Computed values

## Sc6Ta2C7 in C2/m
DFT-r2SCAN results
remark: the magnetic order is undecided
maximum local magnetic moment: 0.05 μ_B
net magnetization: 0.06 T
magnitude of the spin polarization at the Fermi level: 12 %

## Cu2V6O15 in P-1
DFT-r2SCAN results
remark: the magnetic order is undecided
maximum local magnetic moment: 0.40 μ_B
net magnetization: 0.03 T
magnitude of the spin polarization at the Fermi level: 17 %
E(lowest non-FM order) − E(FM): -3 meV per magnetic atom

## MnU2N3 in Immm
DFT-r2SCAN results
maximum local magnetic moment: 2.29 μ_B
net magnetization: 0.23 T
magnitude of the spin polarization at the Fermi level: 71 %

## TcZr7Pb8O24 in R3, no. 146
HSEsol results
maximum local magnetic moment: 1.68 μ_B
net magnetization: 0.06 T

## WCoBa2O6 in Fm-3m, no. 225
r2SCAN+U results
maximum local magnetic moment: 2.65 μ_B
net magnetization: 0.00 T
E(lowest non-FM order) − E(FM): -7 meV per magnetic atom
measured: ordered moment = 2 μB (cubic double perovskite, rock-salt ordered, powder, for Co, 2 K, neutron diffraction), saturation moment per atom = 0.21 μB (in a saturating field, 1.6 K, pulsed-field magnetization)

## Ti16Ge7WO48 in P222, no. 16
DFT-HSE06 results
remark: the magnetic order is undecided
maximum local magnetic moment: 0.62 μ_B
net magnetization: 0.02 T

## Pt2UBa in Pmmn, no. 59
DFT-r2SCAN results
maximum local magnetic moment: 2.22 μ_B
net magnetization: 0.00 T
magnitude of the spin polarization at the Fermi level: 0.00 %
E(lowest non-FM order) − E(FM): -20 meV per magnetic atom

## Ni6V2Mo2O17 in R32
r2SCAN+U+rVV10 results
maximum local magnetic moment: 1.68 μ_B
net magnetization: 0.00 T
E(lowest non-FM order) − E(FM): -16.4 meV per magnetic atom